First-principles data

[GGA-PBEsol] CoAg [P4/nmm] (remark: without LO-TO splitting): highest-frequency Γ mode without LO–TO splitting = 271 cm⁻¹
[GGA-PBE] half-Heusler TaFeSb: calculated VBM–CBM gap = 0.86 eV [experimental value: band gap 0.53 eV (room-temperature FTIR reflectance)]
[SevenNet-l3i5+D3(BJ) (machine-learned potential)] Bi2Sb2Se3S3 [Cm]: volume per atom = 25.4 Å³/atom
[DFT-LDA] NbSe2 [R-3m], sheet, 2 layers: density of states within about 0.2 eV of the Fermi energy = 0.589 states/eV per atom